## epsilon-NTi$_{2}$ [#136]
r²SCAN+rVV10 results
enthalpy of formation: -1.51 eV atom⁻¹
experimental value: formation enthalpy = -397.4 kJ/mol (handbook value quoted as experimental)

## Al2GeO4(OH)2 [Pna21]
DFT-r2SCAN results
enthalpy of formation: -2.31 eV atom⁻¹

## cuprite-type Au$_{2}$O, spin-paired calculation
DFT-HSE06 results
enthalpy of formation: 0.16 eV atom⁻¹

## Ag$_{5}$GeO$_{4}$ [#14]
DFT-r2SCAN results
enthalpy of formation: -0.65 eV atom⁻¹

## S$_{8}$Sr$_{7}$Zn$_{2}$ [#166], spin-paired calculation
DFT-r2SCAN results
enthalpy of formation: -2.04 eV atom⁻¹

## Mn5Fe [P4/mmm]
DFT-r2SCAN results
enthalpy of formation: 0.04 eV atom⁻¹

## B$_{3}$O$_{6}$Sc [#5]
DFT-HSE06 results
enthalpy of formation: -2.82 eV atom⁻¹

## CdO$_{5}$Se$_{2}$ [#15]
r²SCAN+rVV10 results
enthalpy of formation: -1.02 eV atom⁻¹
experimental value: CdO5Se2 (phase not stated): formation enthalpy = -828 kJ/mol (298 K)

## Ca$_{2}$P$_{2}$Zn [#36]
DFT-r2SCAN results
enthalpy of formation: -1.16 eV atom⁻¹

## Mn$_{3}$Ta [#156]
r²SCAN+rVV10 results
enthalpy of formation: -0.06 eV atom⁻¹

## HoFeC2 [Amm2]
DFT-r2SCAN results
enthalpy of formation: -0.30 eV atom⁻¹

## BaO$_{6}$SeSr$_{2}$ [#14], spin-paired calculation
r²SCAN+rVV10 results
enthalpy of formation: -2.28 eV atom⁻¹

## AsGeSe [#52]
r²SCAN+rVV10 results
enthalpy of formation: -0.20 eV atom⁻¹

## CuNaPt [#74]
DFT-r2SCAN results
enthalpy of formation: -0.26 eV atom⁻¹

## CIn$_{3}$N$_{3}$Si [#6]
DFT-HSE06 results
enthalpy of formation: -0.02 eV atom⁻¹

## Fe$_{4}$Ti$_{5}$V [#123]
DFT-r2SCAN results
enthalpy of formation: -0.17 eV atom⁻¹